Calculated properties

[PBE+D3(BJ)] vanadium diselenide (VSe2) (space group P-3m1, no. 164), +2.25% biaxial strain in the (0001) plane: net spin moment = 0.00 Bohr magnetons per atom
[AM05] MnLaSi2 (space group Cmcm, no. 63), -3% biaxial strain in the (100) plane: net spin moment = 0.42 Bohr magnetons per atom; vs expt.: unstrained MnLaSi2 (Cmcm): saturation moment per atom = 0.45 μB (powder, 4.2 K, magnetisation extrapolated to infinite field)
[DFT-PBEsol] FeTiSr2O6 (space group Fm-3m, no. 225): net spin moment = 0.20 Bohr magnetons per atom
[DFT-PBE] YGdBr6, ultrathin sheet, +1% biaxial strain in its plane: net spin moment = 0.88 Bohr magnetons per atom